Mo2LiO4 (P4_122, no. 91) by r2SCAN+U → largest atom-resolved magnetic moment 1.69 Bohr magnetons, saturation magnetisation μ_0M_s 0.00 T, FM stabilisation energy against the most favourable competing order -100 meV per magnetic atom
GaFe2 (P6_3/mmc, no. 194) by DFT (PBE) → largest atom-resolved magnetic moment 2.35 Bohr magnetons, saturation magnetisation μ_0M_s 1.37 T, Fermi-level spin polarization magnitude 53 %, FM stabilisation energy against the most favourable competing order 95 meV per magnetic atom
Ba8Mn13Pd3O40 (P2/m), gap: HSE06, wavelength: 589, thickness: 500 by r2SCAN+U with independent particles and HSE06's gap, at 589 nm → real part of the refractive index at 589 nm (provided the direct gap exceeds the photon energy) 2.41, birefringence at 589 nm (if below the direct band gap) 0.246
CuSrBa3O5 (Pmmn, no. 59) by r2SCAN meta-GGA → density 5.93 g/cc, formation energy ΔE_cp relative to the most competing phases 21 meV/atom, energy of cohesion 5.04 eV per atom
PtBa2Te (R-3m, no. 166) by HSE06 hybrid DFT → calculated VBM–CBM gap 1.59 eV
Sc3ZrP4 (C2/m) by r2SCAN meta-GGA → formation enthalpy -1.68 eV per atom
TiSmSi (P4/nmm, no. 129) by DFT (PBE) → modulus of rigidity (G) 37 GPa, Young modulus 97 GPa
ordered K0.5Na0.5N3 (P2/m, no. 10) by PBE0 → calculated VBM–CBM gap 6.53 eV
FeMnLiF6 (P2_1, no. 4) by r2SCAN+U → density 3.58 g/cc, formation energy ΔE_cp relative to the most competing phases 47 meV/atom
CaAl2O4 (monocalcium aluminate) (C2/c, no. 15) by HSE06 hybrid DFT → calculated VBM–CBM gap 6.36 eV
In2P2O7 (R-3, no. 148) by r2SCAN+U → magnetic moment per atom 0.00 μB per atom
Cu3TaS4 (P-43m) by HSE06 hybrid DFT → calculated VBM–CBM gap 1.48 eV; vs expt.: band gap = 2.75 eV (powder, optical measurement)